DFT results

GGA-PBEsol gives Fe3MnB2 (Fmm2) a V/N of 9 Å^3/atom.
When unstrained FeN (F-43m) is measured, the volume is 9.99 Å³/atom (diffraction). GGA-PBEsol predicts that zinc blende FeN (ε_biax = +2.4% in the (001) plane) has a V/N of 9 Å^3/atom.
PET-MAD-S 1.6 (machine-learned potential) predicts that AgPb3 (Pm-3m) has a V/N of 28 Å^3/atom.
In experiments on unstrained CdTe (F-43m), the volume is 34.01 Å³/atom (diffraction). GGA-PBEsol predicts that hexagonal CdTe (P63mc, #186) (ε_biax = +1.6% in the (0001) plane) has a V/N of 35 Å^3/atom.